Computed values

Calculations on Ni3AgAl4 [Cmmm] (+0.75% biaxial strain in the (001) plane) with PBEsol yield a DOS near EF (about ±0.2 eV) of 0.321 states/eV per atom and an average in-plane stress (σxx + σyy)/2 (tensile > 0) of 1.505 GPa.
With CHGNet 0.3.0 (machine-learned potential), we obtain for FeIrNi2 [No. 25] (at 6 GPa) a volume per atom of 11.4 Å3/atom.
Calculations on cubic antiperovskite CMgNi3 with PBE yield a DOS near EF (about ±0.2 eV) of 0.884 states/eV per atom.
Calculations on N2ScY [No. 123] with LDA (remark: without LO-TO splitting) yield a highest Γ-point phonon frequency of 542 1/cm.
Calculations on AlB3N4 [No. 187] (at 2 GPa) with GW (G₀W₀@PBEsol) yield a theoretical band-gap energy of 3.98 eV.
With SCAN, we obtain for NaNbO2 [No. 194] a theoretical band-gap energy of 1.58 eV.
Calculations on GeO4Zr [No. 125] with PBE+U+D3(BJ)-ATM (remark: doubtful) yield a hole effective mass (harmonic mean over directions) of 2.568 m_0.
With PBE0@PBE, we obtain for NaO3Ta [No. 148] a theoretical band-gap energy of 7.22 eV. Measurements on NaO3Ta (perovskite) find a band gap of 4.0 eV (undoped photocatalyst).
Calculations on BaO6SrTi2 [No. 123] ((110)-plane biaxial strain: -3%) with HSE06 yield a theoretical smallest direct gap of 3.149 eV. In experiments on BaO6SrTi2 (alloy, Pm-3m), the smallest direct gap is 3.96 eV (film, optical transmittance).
With PBEsol, we obtain for cubic elpasolite F6KRb2V (under uniaxial strain of -1.2% in the [111] direction) a magnetic moment of 0.20 μB/atom.
Calculations on O4SiTi [No. 26] with MACE-MPA-0 (machine-learned potential) yield a B0 of 13 GPa.
With PET-MAD-S 1.6 (machine-learned potential), we obtain for Co3S4 [No. 227] ((001)-plane biaxial strain: -2%) a volume per atom of 13.7 Å3/atom. When unstrained Co3S4 (Fd-3m) is measured, the volume is 14.91 Å³/atom (diffraction).
With SCAN, we obtain for MoSi4Ti2W [No. 6] (under biaxial strain of +3% in the (001) plane, other dimensions fixed) a theoretical band-gap energy of 0.00 eV.
With SevenNet-0 (machine-learned potential), we obtain for Sn3Si3N8 [C2] a Voigt–Reuss–Hill shear modulus of 64.79 GPa, an E_VRH of 170.4 GPa, a Voigt-Reuss-Hill Poisson ratio ν_VRH of 0.315, an estimated Vickers hardness (empirical correlation) of 9.784 GPa, a longitudinal acoustic velocity (polycrystalline average) of 6.765 km s⁻¹ and a vt (polycrystal) of 3.517 km s⁻¹.
With PBEsol, we obtain for Al2C4Ta3Ti3 [No. 156] ((10-10)-plane biaxial strain: -1%) a DOS near EF (about ±0.4 eV) of 0.298 states/eV per atom, a ΔE vs. the undeformed cell of 3.328 meV atom⁻¹ and an average in-plane stress (σxx + σyy)/2 (tensile > 0) of -4.447 GPa.
Calculations on a 2D sheet of GeSb2Te4 with LDA (remark: doubtful) yield a valence band maximum below the vacuum level of 5.20 eV.
With PBE, we obtain for Zr2CN [R-3m] (+1.5% biaxial strain in the (0001) plane) a DOS near EF (about ±0.2 eV) of 0.260 states/eV per atom, a mean magnitude of the group velocity on the Fermi surface of 7.930 10⁵ m/s, a ΔE vs. the undeformed cell of 8.463 meV atom⁻¹ and an average in-plane stress (σxx + σyy)/2 (tensile > 0) of 7.145 GPa.
Calculations on CoCu [No. 25] ((001)-plane biaxial strain: +1.5%) with PBEsol yield a magnetic moment of 0.79 μB/atom.
Calculations on Al4As3Sb [Cm] with PBEsol yield a minimum optical phonon frequency ω_min at the Γ point (imaginary modes negative) of 57.18 1/cm.
With MS2, we obtain for AlInN5Sc3 [No. 8] an E_form of -1.39 eV atom⁻¹.
With PBE, we obtain for NTi (keeping the VN lattice) a DOS near EF (about ±0.2 eV) of 0.367 states/eV per atom and a mean magnitude of the group velocity on the Fermi surface of 7.853 10⁵ m/s.
With r²SCAN+rVV10, we obtain for Br2MoP2W [No. 187] (at 2 GPa) a DOS near EF (about ±0.2 eV) of 0.868 states/eV per atom.
Calculations on ordered Ca3P0.5As1.5 [No. 166] with PBEsol yield an E_form of -0.90 eV atom⁻¹.
With GFN1-xTB (tight binding), we obtain for ordered Sn0.3Ge0.4Si0.3 [No. 8] ((100)-plane biaxial strain: -1.6%) a ΔE vs. the undeformed cell of 4.802 meV atom⁻¹ and an average in-plane stress (σxx + σyy)/2 (tensile > 0) of -1.846 GPa.
Calculations on ordered Mg0.625Zn0.375O [No. 160] ((0001)-plane biaxial strain: -1.5%) with PBEsol yield an a-axis lattice constant of 2.952 Å, a cell parameter along the c axis of 59.03 Å, a volumetric mass density of 4.984 g/cm^3, an avg. NN distance rNN of 2.095 Å, a distance from magnesium to the closest atom in its first coordination shell of 2.081 Å and a longest Mg bond length in the first coordination shell of 2.097 Å.
With optB86b-vdW, we obtain for NbS4W [No. 187] ((0001)-plane biaxial strain: +3%) a DOS near EF (about ±0.2 eV) of 0.466 states/eV per atom.
Calculations on CrCs2F10V [No. 26] with PBE+U yield a magnetic moment of 0.00 μB/atom.
With HSE06@PBE, we obtain for a 2D sheet of InSe a theoretical smallest direct gap of 2.106 eV.
Calculations on Ba3Mg2Sb10Zr3 [No. 38] with PET-MAD-S 1.6 (machine-learned potential) yield a volume per atom of 28.1 Å3/atom.
With r2SCAN, we obtain for ordered Ge0.5Si0.5O2 [No. 9] ((100)-plane biaxial strain: +2%) a longest O bond length in the first coordination shell of 1.741 Å.
Calculations on MoNi [P4/mmm] (+0.8% biaxial strain in the (001) plane) with MACE-MPA-0 (machine-learned potential) yield a minimum optical phonon frequency ω_min at the Γ point (imaginary modes negative) of 97.29 1/cm.
Calculations on MoWTe4 [C2/m] (-1% uniaxial strain along [010]) with rVV10 yield a volume per atom of 26.5 Å3/atom.